Simulation summary

K2V3O8 (P4bm), transition: either / HSE06 fit to orders / θCW (HSE06, fit to magnetic configurations) -3 K [measured: Curie-Weiss temperature -17 K (along c, from the ⁵¹V NMR shift, on a single crystal)]